compound & space group & system & functional & remark & result & lab value \\
\hline
GaAl3As3Sb & P3m1 & - & HSE06 & - & calculated lowest direct bandgap 0.904 eV & - \\
CsRbScInO4 & P2/m & - & r²SCAN+D3(BJ) & - & calculated lowest direct bandgap 3.528 eV & - \\
AlGeO$_3$ & No. 162 & at 2.5 GPa & r2SCAN & - & calculated lowest direct bandgap 4.230 eV & - \\
indium sulfide (In$_2$S$_3$) & No. 44 & -1% uniaxial strain along [100] & r2SCAN & - & calculated lowest direct bandgap 1.324 eV & unstrained In2S3 (β, I41/amd): smallest direct gap = 2.03 eV (300 K, optical) \\
MgZn$_3$S$_4$ & No. 12 & on the lattice of MgCd3S4 & r2SCAN & - & calculated lowest direct bandgap 1.822 eV & Zn0.75Mg0.25S (alloy, P63mc): band gap = 3.95 eV (film, 300 K, optical transmission) \\
r-boron nitride & No. 160 & -1% uniaxial strain along [11-20] & TASK & - & calculated lowest direct bandgap 6.338 eV & BN (hexagonal (layered), P63/mmc): smallest direct gap = 6.42 eV (film, 300 K, photocurrent excitation spectroscopy) \\
MgLaNS & No. 123 & - & HSE06 & - & calculated lowest direct bandgap 1.202 eV & - \\
SrSbNO2 & Ima2 & - & LDA & - & calculated lowest direct bandgap 0.691 eV & - \\
C$_2$F$_6$S & No. 11 & at 1 GPa & HSE06+D3(BJ) & - & calculated lowest direct bandgap 6.924 eV & - \\
calcium phosphide (Ca$_3$P$_2$) & No. 164 & - & HSE06 & - & calculated lowest direct bandgap 2.477 eV & - \\
chalcopyrite copper aluminum ditelluride & - & - & HSE06 & - & calculated lowest direct bandgap 2.185 eV & band gap = 2.06 eV (approximate) \\
Ag2ZnSiS4 & Pc & - & r²SCAN+D3(BJ)-ATM & - & calculated lowest direct bandgap 2.362 eV & optical gap = 3.28 eV (at an unstated temperature, by diffuse reflectance spectroscopy) \\
MgCu$_2$GeSe$_3$Te & No. 8 & - & HSE06 & - & calculated lowest direct bandgap 1.123 eV; harmonic mean of the directional hole effective masses 0.320 m0 & - \\
SnPtS$_2$Se$_2$ & No. 12 & - & HSE06+D3(BJ) & - & calculated lowest direct bandgap 1.686 eV; harmonic mean of the directional hole effective masses 0.341 m0; isotropic shear modulus μ (Hill approximation) 29.02 GPa; Hill Young's modulus E$_H$ 72.09 GPa; Poisson's ratio from the Hill-averaged bulk and shear moduli 0.242 & - \\
GaAl$_3$As$_4$ & No. 215 & +3% biaxial strain in the (001) plane, other dimensions held & HSE06 & - & calculated lowest direct bandgap 1.714 eV & unstrained Ga0.25Al0.75As (alloy, F-43m): smallest direct gap = 2.42 eV (300 K, Schottky barrier photoresponse) \\
Lu$_3$ScSe$_3$O$_4$ & No. 38 & on the lattice of Lu3ScS3O4 & PBEsol & doubtful: the k-mesh, or the interpolation on it, may be too coarse & calculated lowest direct bandgap 0.882 eV & - \\
Al$_3$GaSb$_2$Bi$_2$ & No. 42 & -2% uniaxial strain along [010] & r2SCAN & - & calculated lowest direct bandgap 0.484 eV & - \\
Ca$_3$S$_2$Te & No. 164 & - & TASK & - & calculated lowest direct bandgap 3.283 eV & - \\
potassium nitrate-III & - & - & HSE06 & - & calculated lowest direct bandgap 5.032 eV & - \\
Pb$_2$Ge$_2$STe$_3$ & No. 160 & - & HSE06 & - & calculated lowest direct bandgap 1.156 eV & - \\
Cu$_2$TeBr$_6$ & No. 148 & -1.2% uniaxial strain along [1-100] & M05 & - & calculated lowest direct bandgap 3.648 eV & - \\
Ba$_3$In$_2$As$_3$P & No. 5 & at 3 GPa & HSE06 & - & calculated lowest direct bandgap 1.553 eV & - \\
W$_2$S$_3$Te & No. 156 & - & HSE06+D3(BJ) & - & calculated lowest direct bandgap 1.373 eV & - \\
K4SeSO6 & P3m1 & -3% biaxial strain in the (0001) plane & HISS & - & calculated lowest direct bandgap 6.552 eV & - \\